tetragonal LaPdSi (I41md)
functional: r2SCAN
V/N: 22.4 Å^3/atom

BeCd3Se2Te2 (Fmm2)
functional: r2SCAN
V/N: 28.4 Å^3/atom

orthorhombic BaSrRh2Co2As4 (C222)
functional: LDA
V/N: 18.8 Å^3/atom

cubic Sn6SiO8 (F-43m), P = 5 GPa
functional: HISS
V/N: 16.8 Å^3/atom
expt.: Sn6SiO8 (P63mc) at ambient pressure: volume 18.77 Å³/atom (diffraction)